{"formula": "Cs2K2OAt2", "sg": "I4/mmm, No. 139", "case": "on the lattice of Cs2Rb2OAt2", "xc": "DFT-r2SCAN", "calculated smallest direct gap [eV]": 1.437}
{"formula": "SrCuAgGeSSe3", "sg": "P1, No. 1", "xc": "DFT-HSE06", "calculated band gap [eV]": 1.34}
{"formula": "LiTaSe3", "sg": "R3c", "xc": "EV93", "remark": "doubtful", "long-wavelength refractive index (mean over directions)": 3.856}
{"formula": "Nb6SbAl", "sg": "Pm-3, No. 200", "xc": "DFT-PBEsol", "density of states within about 0.2 eV of the Fermi level [states/eV per atom]": 1.370}
{"formula": "MgCd3S4", "sg": "P3m1, No. 156", "case": "-1.5% uniaxial strain along [0001]", "xc": "HSEsol", "calculated smallest direct gap [eV]": 2.515, "energy relative to the unstrained cell [meV/atom]": 1.111, "uniaxial stress, positive in tension [GPa]": -0.970}
{"formula": "CuAgCdGeTe4", "sg": "I-4", "xc": "r2SCAN+D3(BJ)-ATM+SOC", "volume [Å³ per atom]": 30.0}
{"formula": "Cs2OsO2F4", "sg": "C2/m, No. 12", "xc": "DFT-r2SCAN", "volume [Å³ per atom]": 18.8}
{"formula": "Ga8PAs5Sb2", "sg": "R3m, No. 160", "xc": "DFT-r2SCAN", "remark": "without LO-TO splitting", "highest zone-center phonon [cm⁻¹]": 358}
{"formula": "Cs2RbRhCl6", "sg": "Fm-3m", "xc": "DFT-PBEsol", "hole mass (harmonic mean over directions) [m_e]": 3.823, "shear modulus (Hill average) [GPa]": 7.73, "Young's modulus (Hill average) [GPa]": 20.61, "elastic constant C11 [GPa]": 50.40, "elastic constant C12 [GPa]": 5.71}
{"formula": "CaReF6", "sg": "R-3, No. 148", "case": "+1% biaxial strain in the (11-20) plane", "xc": "HSEsol", "magnetic moment [μB per atom]": 0.38}
{"formula": "NbMoN2", "sg": "Pmc21, No. 26", "xc": "SevenNet-0 (machine-learned potential)", "bulk modulus [GPa]": 286}
{"formula": "wurtzite SiGe", "sg": "P63mc", "case": "+2.4% biaxial strain in the (0001) plane", "xc": "GFN1-xTB (tight binding)", "calculated band gap [eV]": 0.37, "experiment": "Si0.5Ge0.5 (alloy, amorphous): optical gap 1.45 eV (film, hydrogenated a-Si,Ge:H, about 50 at.% Ge, glow discharge, Tauc plot)"}
{"formula": "SnSi3Ge6", "sg": "Cm", "case": "+2.25% shear strain between [010] and [100]", "xc": "r2SCAN+rVV10", "calculated smallest direct gap [eV]": 0.802}
{"formula": "SrNa2SiSSe3", "sg": "Cm, No. 8", "xc": "DFT-r2SCAN", "mean distance from the Na site to its 5 nearest neighbours [Å]": 2.984}
{"formula": "γ-Ge3N4", "sg": "Fd-3m, No. 227", "case": "+3% uniaxial strain along [111]", "xc": "r2SCAN+D3(BJ)-ATM", "lowest optical phonon at the zone centre (negative if imaginary) [cm⁻¹]": 146.2, "mean electronic relative permittivity": 6.473, "long-wavelength refractive index (mean over directions)": 2.544, "birefringence (extraordinary less ordinary index)": 0.064, "experiment": "unstrained Ge3N4 (Fd-3m): refractive index 2.4 (Brillouin scattering combined with laser ultrasonics)"}
{"formula": "CaMg2Se3", "sg": "Immm, No. 71", "xc": "DFT-r2SCAN", "density [g/cm³]": 4.018, "mean distance to the nearest neighbour [Å]": 2.746, "lattice constant a [Å]": 3.962, "lattice constant b [Å]": 5.699, "lattice constant c [Å]": 11.92, "mean distance from Se to its 6 nearest neighbours [Å]": 2.822}
{"formula": "NaLuS2", "sg": "R-3m, No. 166", "xc": "DFT-r2SCAN", "static dielectric constant": 12.1}
{"formula": "Sc6O", "sg": "P-31m, No. 162", "case": "at 2 GPa", "xc": "DFT-HSE06", "lowest optical phonon at the zone centre (negative if imaginary) [cm⁻¹]": 150.5}
{"formula": "ZrAl2Ge", "sg": "I4/mmm, No. 139", "xc": "PET-OMAD-S (machine-learned potential)", "volume [Å³ per atom]": 17.1}
{"formula": "ZnAlBiTe", "sg": "R3m, No. 160", "xc": "DFT-HSE06", "calculated band gap [eV]": 0.94}
{"formula": "ScInN2", "sg": "P-4m2, No. 115", "xc": "DFT-HSE06", "calculated band gap [eV]": 2.30}
{"formula": "orthorhombic LaGaO3", "sg": "Pnma, No. 62", "xc": "DFT-r2SCAN", "longest distance from Ga to its first shell of neighbours [Å]": 1.983}
{"formula": "Ba5Sb2OSe", "sg": "P4/mmm, No. 123", "xc": "DFT-r2SCAN", "hole mass (harmonic mean over directions) [m_e]": 0.287}
{"formula": "Pd2In3", "sg": "P-3m1, No. 164", "case": "-2.4% biaxial strain in the (0001) plane", "xc": "PET-OMat-S (machine-learned potential)", "energy relative to the unstrained cell [meV/atom]": 10.47, "mean in-plane stress, positive in tension [GPa]": -3.429}